Computed values

1. tetragonal TaNbCo₄Al₆ (I4/mmm, no. 139): PBEsol (remark: without LO-TO splitting) top zone-centre optical mode 394 cm⁻¹
2. Ga4TeS3 (P3m1): rVV10 (remark: without LO-TO splitting) top zone-centre optical mode 316 cm⁻¹
3. tetragonal NbCoIrSi₂ (I-4m2, no. 119): HSE06 (remark: doubtful: the cells may be in different spin or electronic states, so their differences needn't come from the stated change; without LO-TO splitting) top zone-centre optical mode 585 cm⁻¹
4. tetragonal MgHfRh₄Zn₂ (P4/mmm, no. 123): MACE-MPA-0 (machine-learned potential) (remark: without LO-TO splitting) top zone-centre optical mode 294 cm⁻¹
5. hexagonal Y₂Cl₃I₃ (P-6, no. 174): PBEsol (remark: without LO-TO splitting) top zone-centre optical mode 245 cm⁻¹
6. rock-salt InSe (Fm-3m), +2% uniaxial strain along [001]: rev-vdW-DF2 (remark: without LO-TO splitting) top zone-centre optical mode 105 cm⁻¹ [experiment: unstrained InSe (gamma (layered), R3m): highest zone-centre phonon = 227 cm⁻¹ (Raman)]
7. trigonal Cu₂HfP₂ (P-3m1, no. 164): HSE06 (remark: without LO-TO splitting) top zone-centre optical mode 351 cm⁻¹
8. hexagonal WNi₂ (P6/mmm, no. 191): LDA (remark: without LO-TO splitting) top zone-centre optical mode 337 cm⁻¹